Calculated properties

crystal, symmetry, case, functional, remark, volume [Å³/atom], observed
Pt₅Cr, "P-62m, No. 189", -, PBEsol, not the ground state, 14.7, -
indium arsenate (InAsO₄), "Cmmm, No. 65", -, LDA, -, 11.0, -
yttrium orthovanadate (YVO₄), "Cmcm, No. 63", -, PET-OMat-S (machine-learned potential), -, 15.6, YVO4 (I41/amd): volume 13.28 Å³/atom (diffraction)
KLiCdS2, P3m1, -, TPSSh, -, 23.6, -
MnTi₂B₆, "R-3m, No. 166", -, r2SCAN, -, 8.4, -
Hf2GaC, P63/mmc, -, PBEsol, -, 15.9, -
RhBaAs₂, "R-3m, No. 166", -, r2SCAN, -, 22.8, -
GaLi₂O₂F, "P-3m1, No. 164", -, LDA, -, 8.4, -
ordered K₂NaAs₀.₅P₀.₅, "P-6m2, No. 187", -, BEEF-vdW, -, 33.2, -
ordered Si₀.₅Sn₀.₅, "P-6m2, No. 187", under 3 GPa pressure, PET-OMAD-S (machine-learned potential), -, 25.6, -
Al₂GaSb₃, "P3m1, No. 156", -, PET-OMAD-S (machine-learned potential), -, 28.9, -
CuZrSc₄, "P4/mmm, No. 123", -, PBEsol, -, 21.1, -